DFT results

According to MACE-MPA-0 (machine-learned potential), Sc₆Al₂O in Fm3̄m has a volume per atom of 19.3 A^3/atom.
According to GGA-PBEsol, Ga₂AlPAs₂ in P3m1 (+1.5% equibiaxial strain in (0001), other strain components zero) has a theoretical Eg^dir of 0.839 eV.
According to GGA-PBEsol, ScTiCo₄ in F4̄3m has a ν (Hill average) of 0.295, a longitudinal acoustic velocity (polycrystalline average) of 6.699 km/s, a shear sound speed (polycrystalline) of 3.612 km/s and a ΘD (elastic) of 521.0 K.
At the GGA-PBEsol level, Mg2Pd3Sb in P-3m1 shows a min. optical phonon freq. at Γ (imag. as negative) of 71.32 cm^-1.
At the OFR2 level, TaRu₂ in Cmmm shows a DOS within ~0.2 eV of EF of 0.964 states/eV per atom.
At the PET-OMat-S (machine-learned potential) level, MnNi₅P in P4/mmm shows a formation energy from the elements of -0.29 eV per atom.
At the r²SCAN level, InFeNAs in R3m (remark: doubtful) shows a volumetric mass density of 6.397 g cm⁻³, an average nearest-neighbor distance of 2.113 Å, a cell length a of 3.199 Å and an average distance from the Fe site to its first coordination shell of 1.952 Å.
At the GGA-PBEsol level, MgTiF6 in R-3 shows a formation energy from the elements of -3.50 eV per atom.
At the TPSS level, Al3AsSb2 in I-4m2 (-2.4% biaxial strain in the (001) plane) shows a theoretical Eg^dir of 1.047 eV.
At the HSE level, K₃RbGe₂As₄ in Cm shows a volumetric mass density of 3.365 g cm⁻³, an average nearest-neighbor distance of 2.862 Å, a cell length a of 15.28 Å, a unit-cell parameter b of 6.602 Å, a unit-cell parameter c of 7.152 Å and a lattice angle β of the conventional cell of 117.7 deg.
At the DFT-LDA level, SrCuSi in P6₃/mmc shows a formation energy from the elements of -0.37 eV per atom.
At the optB88-vdW level, HfTiIr4Zn2 in P4/mmm shows a DOS within ~0.2 eV of EF of 0.122 states/eV per atom.
According to GGA-PBEsol, SnGe₆C in R3m (remark: without LO-TO splitting) has a highest Γ-point phonon frequency of 597 cm^-1.
According to r²SCAN, Hg₃SbI₃ in Pm has a min. optical phonon freq. at Γ (imag. as negative) of 12.41 cm^-1.
According to HSE, AuGaTeSe in I2₁2₁2₁ has a theoretical Eg of 0.30 eV.
According to GGA-PBEsol, InVO₄ in F4̄3m (remark: without LO-TO splitting) has a highest Γ-point phonon frequency of 984 cm^-1. Experiment gives InVO4 (Cmcm) a highest zone-centre phonon of 918 cm⁻¹ (Raman).
According to PET-OMAD-S (machine-learned potential), Zn₃TiRh₄ in P4/mmm has a formation energy from the elements of -0.62 eV per atom.
At the GGA-PBEsol level, Mg₂LaZn₂ in I4/mmm (under biaxial strain of -3% in the (110) plane) (remark: doubtful) shows a strain-induced change in total energy of 12.98 meV/atom.
According to HSE, ordered Ge₀.₂₅Si₀.₇₅ in Cmcm (under biaxial strain of -1.5% in the (001) plane) has a theoretical Eg of 0.92 eV.
According to DFT-LDA, ordered Ta₃Se₀.₅S₀.₅ in Pm3̄ has a formation energy from the elements of -0.07 eV per atom.
According to DFT-LDA, NbIr in P4/mmm (-1% uniaxial strain along [100]) has a theoretical Eg of 0.00 eV. When unstrained NbIr (phase not stated) is measured, the band gap is 0 eV (a metal, no gap).
At the r2SCAN+D3(BJ) level, HfV3S3Se5 in P3m1 shows a DOS within ~0.4 eV of EF of 0.494 states/eV per atom, a spin polarization ratio near the Fermi energy of 80.82 % and a highest spin moment of any atom of 1.302 μB.
At the optB86b-vdW level, Mg₃HgS₂Se₂ in R3m shows a theoretical Eg^dir of 1.141 eV.
According to revTPSS, Ir₂CuAl in Fm3̄m has a volume per atom of 13.1 A^3/atom.
According to HSE03, Cd3HgSe2STe in Cm has a shear sound speed (polycrystalline) of 1.628 km/s and a ΘD (elastic) of 175.9 K.
According to HSE, NaInRuH₆ in P312 has a theoretical Eg^dir of 3.327 eV.
At the PET-OMAD-S (machine-learned potential) level, C15 Laves phase BaPd₂ shows a formation energy from the elements of -0.57 eV per atom.
According to mBEEF, W3Pd in Pm-3n has a DOS within ~0.2 eV of EF of 0.874 states/eV per atom.
At the vdW-DF-C09 level, TiNbRu6 in P4/mmm shows a volume per atom of 14.1 A^3/atom.
According to RS-DDH, Sr₂MgB₂S₆ in C2/m has a theoretical Eg of 3.07 eV.
At the PBEsol on HSE06 bands with spin–orbit coupling level, MgTiIrAl in F4̄3m (under biaxial strain of +0.8% in the (001) plane) (remark: doubtful: the differences between the cells may be largely numerical noise or rounding) shows a 300 K hole mobility μp, avg. over crystal directions of 76.57 cm² V⁻¹ s⁻¹, a μh (strain-plane average, 300 K) of 75.53 cm² V⁻¹ s⁻¹ and a μh,⊥ (⊥ to strained plane, T = 300 K) of 78.63 cm² V⁻¹ s⁻¹.
According to r2SCAN+rVV10, PbSiO₄ in P2/c (lattice parameters set to SnSiO₄ values) has a theoretical Eg of 2.01 eV.